First-principles data

formula & space group & case & theory & remark & result & experimental value \\
\hline
C$_4$H$_6$N$_4$O$_3$S$_2$ & #2 & ε$_{biax}$ = -1.5% in the (100) plane & r2SCAN+D4 & - & strain energy 0.363 meV per atom; average in-plane stress (σ$_{xx}$ + σ$_{yy}$)/2 (tensile > 0) -0.390 GPa & - \\
anti-Ruddlesden–Popper Ca$_4$As$_2$O & #139 & - & r²SCAN & - & Debye temperature from elastic constants 425.4 K & - \\
Fe$_9$Al$_3$O$_2$ (iron aluminum oxide) & #164 & - & GGA-PBEsol & - & mean density of states in a window of roughly ±0.4 eV centred on E$_F$ 1.104 states/eV per atom; spin polarization P close to the Fermi level -34.74 %; maximum spin magnetic moment on a single atom 1.968 Bohr magnetons & - \\
Ti2InTe4 & P2/m & - & HSE & - & compression modulus 28 GPa & - \\
CuHgTlTe$_3$ (copper mercury thallium telluride) & #8 & - & MACE-MPA-0 (machine-learned potential) & without LO-TO splitting & highest phonon wavenumber at q = 0 (without LO–TO splitting) 154 1/cm & - \\
La2NiO4 & I4/mmm & +3% uniaxial strain along [001] & GGA-PBEsol & not the ground state; doubtful: two programs disagree under PBEsol & strain energy 4.960 meV per atom & - \\
intermetallic RhPt$_5$Ru$_4$ & #123 & fixed RhPt$_5$Cu$_4$ cell & HISS & doubtful & mean density of states in a window of roughly ±0.2 eV centred on E$_F$ 0.862 states/eV per atom & - \\
Ag$_2$CdSnSe$_4$ (silver cadmium tin selenide) & #39 & - & r²SCAN & - & mass density 5.578 g/cm3; average nearest-neighbor distance 2.570 Å; a 8.586 Å; unit cell dimension b 8.692 Å; c 12.17 Å & Ag2CdSnSe4 (orthorhombic, Cmc21): density 5.821 g/cm³ (calculated from X-ray cell) \\
Y3PbC & Pm-3m & +0.8% biaxial strain in the (110) plane & MS2 & - & mean density of states in a window of roughly ±0.2 eV centred on E$_F$ 0.479 states/eV per atom & - \\
intermetallic Mn$_2$Ir & #227 & - & LDA (VWN) & - & mean density of states in a window of roughly ±0.2 eV centred on E$_F$ 1.441 states/eV per atom; spin polarization P close to the Fermi level 38.45 %; maximum spin magnetic moment on a single atom 0.677 Bohr magnetons & - \\
C6H4ClNO & P21 & - & r2SCAN+D3(BJ) & doubtful & unit cell dimension b 3.736 Å & - \\
BaSrGe$_4$O$_6$ & #38 & - & GGA-PBEsol & - & m$_e$* 0.30 m₀ & - \\
Y$_2$GaAl$_4$Si (yttrium gallium aluminum silicide) & #38 & - & HSE & - & average volume per atom 19 Å3/atom & - \\
CaMoSe4 & I41/a & - & PET-MAD-S 1.6 (machine-learned potential) & - & compression modulus 38 GPa & - \\
intermetallic MnIr$_3$Al$_2$ & #123 & - & LDA & not the ground state & mean density of states in a window of roughly ±0.2 eV centred on E$_F$ 0.441 states/eV per atom; spin polarization P close to the Fermi level 82.57 %; maximum spin magnetic moment on a single atom 3.380 Bohr magnetons; magnetocrystalline anisotropy per atom (positive favours an easy axis over an easy plane) -0.578 meV per atom; K$_u$ -6.871 MJ/m³; orbital magnetic moment of the most magnetic element 0.085 Bohr magnetons & - \\
MgCdGe (magnesium cadmium germanide) & #216 & +1.5% [111] uniaxial strain & HSE & - & strain energy 1.053 meV per atom; σ$_{uniaxial}$ (tensile > 0) 1.423 GPa & - \\
HfZrCoSi$_2$ (hafnium zirconium cobalt silicide) & #12 & - & MS-PBEl & - & theoretical E$_g$ 0.0 eV & - \\
La4Zn3 & R-3 & - & r²SCAN & - & ΔH$_f$ -0.2 eV atom⁻¹ & - \\
Ga$_2$AlB$_2$As$_5$ & #8 & - & HSE & - & theoretical E$_g$ 1.2 eV & - \\
intermetallic VAl$_2$Fe & #139 & - & TASK & - & magnetic moment 1.0 Bohr magnetons per atom & - \\
YPt$_2$B$_2$C (yttrium platinum borocarbide) & #139 & +1% [001] uniaxial strain & rev-vdW-DF2 & - & mean density of states in a window of roughly ±0.2 eV centred on E$_F$ 0.363 states/eV per atom & - \\
TiTe (titanium monotelluride) & #187 & - & LDA & - & average volume per atom 20 Å3/atom & TiTe (P63/mmc): volume 20.34 Å³/atom (diffraction) \\
HfZrSbP & #187 & - & PET-MAD-S 1.6 (machine-learned potential) & - & min. optical phonon freq. at Γ (imag. as negative) 82.53 1/cm & - \\
BeCaO2 & I-42d & - & r²SCAN & - & median energy of optical excitations 10.16 eV & - \\